compound	symmetry	method	remark	result	measured
rhombohedral AlVO<sub>3</sub>	R-3, #148	r2SCAN	-	highest magnetic moment on any atom 1.46 Bohr magnetons; J<sub>s</sub> 0.00 T	-
monoclinic LiMnFeO<sub>4</sub>	Cc, #9	r2SCAN+U	-	highest magnetic moment on any atom 3.93 Bohr magnetons; J<sub>s</sub> 0.34 T; energy of the lowest non-ferromagnetic order relative to the ferromagnetic state -36 meV per magnetic atom	-
orthorhombic Sr<sub>3</sub>VHO<sub>4</sub>	Pmmm, #47	r2SCAN	-	highest magnetic moment on any atom 1.27 Bohr magnetons; J<sub>s</sub> 0.00 T; energy of the lowest non-ferromagnetic order relative to the ferromagnetic state -109 meV per magnetic atom	-
BaSrTaMoO6	P4/nmm	r2SCAN	-	highest magnetic moment on any atom 1.43 Bohr magnetons; J<sub>s</sub> 0.00 T	-
orthorhombic CsFeO<sub>2</sub>	Ima2, #46	r2SCAN+U	-	highest magnetic moment on any atom 3.67 Bohr magnetons; J<sub>s</sub> 0.00 T; energy of the lowest non-ferromagnetic order relative to the ferromagnetic state -348 meV per magnetic atom	CsFeO2 (Pbca): ordered moment = 3.9 μB (for Fe, neutron powder diffraction)
monoclinic Fe<sub>2</sub>VBr<sub>6</sub>	P2/m, #10	r2SCAN+rVV10	the magnetic order is undecided	highest magnetic moment on any atom 3.57 Bohr magnetons; J<sub>s</sub> 0.58 T	-
FeCo3	P4/mmm	r2SCAN	-	highest magnetic moment on any atom 2.99 Bohr magnetons; J<sub>s</sub> 2.23 T; Fermi-level spin polarization magnitude 69 %; energy of the lowest non-ferromagnetic order relative to the ferromagnetic state 150 meV per magnetic atom	-
rhombohedral RbCeTe<sub>2</sub>	R-3m, #166	PBE	-	highest magnetic moment on any atom 1.02 Bohr magnetons; J<sub>s</sub> 0.07 T; energy of the lowest non-ferromagnetic order relative to the ferromagnetic state 0.0 meV per magnetic atom	-
Co3Al3Cr2O12	R-3	r2SCAN+U	-	highest magnetic moment on any atom 2.40 Bohr magnetons; J<sub>s</sub> 0.00 T; energy of the lowest non-ferromagnetic order relative to the ferromagnetic state -22 meV per magnetic atom	-
MnZnGe	P4/nmm	r2SCAN	the magnetic order is undecided	highest magnetic moment on any atom 3.35 Bohr magnetons; J<sub>s</sub> 0.00 T; Fermi-level spin polarization magnitude 0.0 %; energy of the lowest non-ferromagnetic order relative to the ferromagnetic state -1.6 meV per magnetic atom	-
MnIrP	Pnma	r2SCAN	-	highest magnetic moment on any atom 3.66 Bohr magnetons; J<sub>s</sub> 1.01 T; Fermi-level spin polarization magnitude 2 %; energy of the lowest non-ferromagnetic order relative to the ferromagnetic state 51 meV per magnetic atom	-
monoclinic MgMnO<sub>2</sub>(OH)<sub>2</sub>	C2/m, #12	PBE	-	highest magnetic moment on any atom 2.46 Bohr magnetons; J<sub>s</sub> 0.00 T; energy of the lowest non-ferromagnetic order relative to the ferromagnetic state -10 meV per magnetic atom	-
orthorhombic KMnHO	I2<sub>1</sub>2<sub>1</sub>2<sub>1</sub>, #24	r2SCAN+rVV10	-	highest magnetic moment on any atom 3.48 Bohr magnetons; J<sub>s</sub> 0.00 T; energy of the lowest non-ferromagnetic order relative to the ferromagnetic state -217 meV per magnetic atom	-
monoclinic LiMoCl<sub>4</sub>	P2/c, #13	r2SCAN+rVV10	-	highest magnetic moment on any atom 2.02 Bohr magnetons; J<sub>s</sub> 0.27 T	-
rhombohedral Y<sub>2</sub>Ta<sub>2</sub>Co<sub>15</sub>	R-3m, #166	r2SCAN	-	highest magnetic moment on any atom 1.85 Bohr magnetons; J<sub>s</sub> 1.06 T; Fermi-level spin polarization magnitude 44 %; energy of the lowest non-ferromagnetic order relative to the ferromagnetic state 87 meV per magnetic atom	-
cubic Mn<sub>4</sub>Au<sub>5</sub>Sn<sub>4</sub>	P-43m, #215	r2SCAN	-	highest magnetic moment on any atom 4.27 Bohr magnetons; J<sub>s</sub> 0.75 T; Fermi-level spin polarization magnitude 24 %; energy of the lowest non-ferromagnetic order relative to the ferromagnetic state 57 meV per magnetic atom	-
tetragonal Li<sub>3</sub>FeSe<sub>2</sub>I<sub>2</sub>	P-4m2, #115	r2SCAN+rVV10	-	highest magnetic moment on any atom 3.55 Bohr magnetons; J<sub>s</sub> 0.00 T; energy of the lowest non-ferromagnetic order relative to the ferromagnetic state -389 meV per magnetic atom	-
MnU2N3	Immm	r2SCAN	-	highest magnetic moment on any atom 2.30 Bohr magnetons; J<sub>s</sub> 0.23 T; Fermi-level spin polarization magnitude 71 %	-
La2FeMoO8	I-4, no. 82	r2SCAN+U	-	highest magnetic moment on any atom 3.29 Bohr magnetons; J<sub>s</sub> 0.28 T; energy of the lowest non-ferromagnetic order relative to the ferromagnetic state 2 meV per magnetic atom	-
tetragonal Ca<sub>2</sub>CuO<sub>2</sub>Br<sub>2</sub>	I4/mmm, #139	r2SCAN	-	highest magnetic moment on any atom 0.50 Bohr magnetons; J<sub>s</sub> 0.00 T; energy of the lowest non-ferromagnetic order relative to the ferromagnetic state -88 meV per magnetic atom	-
orthorhombic TiCrAl	Imma, #74	r2SCAN	-	highest magnetic moment on any atom 2.91 Bohr magnetons; J<sub>s</sub> 0.34 T; Fermi-level spin polarization magnitude 38 %; energy of the lowest non-ferromagnetic order relative to the ferromagnetic state -166 meV per magnetic atom	-
hexagonal Ba<sub>3</sub>CoO<sub>3</sub>I<sub>2</sub>	P-6m2, #187	r2SCAN+U	the magnetic order is undecided	highest magnetic moment on any atom 2.60 Bohr magnetons; J<sub>s</sub> 0.14 T; energy of the lowest non-ferromagnetic order relative to the ferromagnetic state 0.0 meV per magnetic atom	-
SrPbCu2O4	I4mm	r2SCAN	-	highest magnetic moment on any atom 0.45 Bohr magnetons; J<sub>s</sub> 0.00 T; energy of the lowest non-ferromagnetic order relative to the ferromagnetic state -35 meV per magnetic atom	-
orthorhombic NiMnCl<sub>4</sub>	Imma, #74	PBE	-	highest magnetic moment on any atom 4.36 Bohr magnetons; J<sub>s</sub> 0.26 T	-
monoclinic NaCuF<sub>4</sub>	P2<sub>1</sub>, #4	r2SCAN+rVV10	-	highest magnetic moment on any atom 1.14 Bohr magnetons; J<sub>s</sub> 0.00 T; energy of the lowest non-ferromagnetic order relative to the ferromagnetic state -127.8 meV per magnetic atom	-
ZrFe5P2	R-3m	r2SCAN	-	highest magnetic moment on any atom 2.82 Bohr magnetons; J<sub>s</sub> 1.34 T; Fermi-level spin polarization magnitude 5 %; energy of the lowest non-ferromagnetic order relative to the ferromagnetic state 18 meV per magnetic atom	-
Sr3BiMnF5	P4/nmm	r2SCAN	-	highest magnetic moment on any atom 4.12 Bohr magnetons; J<sub>s</sub> 0.00 T; energy of the lowest non-ferromagnetic order relative to the ferromagnetic state -334 meV per magnetic atom	-
orthorhombic K<sub>3</sub>CrS<sub>4</sub>	Fmm2, #42	r2SCAN+rVV10	-	highest magnetic moment on any atom 1.12 Bohr magnetons; J<sub>s</sub> 0.05 T; Fermi-level spin polarization magnitude 100 %; energy of the lowest non-ferromagnetic order relative to the ferromagnetic state 9 meV per magnetic atom	-
CrOF2	I41/amd	r2SCAN+U	the magnetic order is undecided	highest magnetic moment on any atom 1.81 Bohr magnetons; J<sub>s</sub> 0.38 T; Fermi-level spin polarization magnitude 100 %; energy of the lowest non-ferromagnetic order relative to the ferromagnetic state 0.4 meV per magnetic atom	-
cubic Fe<sub>12</sub>NiN<sub>4</sub>	Im-3, #204	r2SCAN	-	highest magnetic moment on any atom 2.68 Bohr magnetons; J<sub>s</sub> 0.79 T; Fermi-level spin polarization magnitude 6 %; energy of the lowest non-ferromagnetic order relative to the ferromagnetic state -5 meV per magnetic atom	-
rhombohedral YbScAs<sub>2</sub>	R-3m, #166	r2SCAN	-	highest magnetic moment on any atom 0.54 Bohr magnetons; J<sub>s</sub> 0.00 T; Fermi-level spin polarization magnitude 0.0 %; energy of the lowest non-ferromagnetic order relative to the ferromagnetic state -4 meV per magnetic atom	-
Hf3Ti2Ga4	P63/mcm	r2SCAN	-	highest magnetic moment on any atom 0.85 Bohr magnetons; J<sub>s</sub> 0.20 T; Fermi-level spin polarization magnitude 8 %; energy of the lowest non-ferromagnetic order relative to the ferromagnetic state 9 meV per magnetic atom	-